Simulation summary

| formula | symmetry | theory | volume [Å³ per atom] | observed |
|---|---|---|---|---|
| AuSe | C2/m, no. 12 | rVV10 | 24.4 | volume 23.02 Å³/atom (diffraction) |
| Hg₂Pt | P4/mmm, no. 123 | DFT-LDA | 21.1 | volume 21.33 Å³/atom (diffraction) |
| rutile FeF₂ | - | PET-OMATPES (a learned potential that was trained on r2SCAN), at its own relaxed structure and not DFT's | 12.0 | volume 12.17 Å³/atom (diffraction) |
| WCeO₄Cl | Pc, no. 7 | BLYP | 17.1 | volume 15.78 Å³/atom (298 K, diffraction) |
| NaCl-type UN | - | r2SCANh | 15.1 | volume 14.62 Å³/atom (diffraction) |
| VDyO₄ | I4₁/amd, no. 141 | r2SCAN meta-GGA | 13.3 | volume 13.34 Å³/atom (diffraction) |
| YNiSi3 | Cmmm | BLYP | 17.2 | YNiSi3 (Amm2): volume 16.59 Å³/atom (diffraction) |
| NiMn | P4/mmm, no. 123 | r2SCAN meta-GGA | 12.4 | volume 11.89 Å³/atom (diffraction) |
| Li2CdGeS4 | Pmn21 | vdW-DF2 | 22.8 | volume 21.10 Å³/atom (296 K, diffraction) |
| In₂Na₂SiS₆ | Cc, no. 9 | RPBE | 27.7 | volume 24.43 Å³/atom (293 K, diffraction) |
| tetragonal TiBaO₃ | - | r2SCAN meta-GGA | 13.0 | volume 12.85 Å³/atom (diffraction) |
| Dy3Ga5O12 | Ia-3d | DFT (PBEsol) | 11.5 | volume 11.65 Å³/atom (300 K, diffraction) |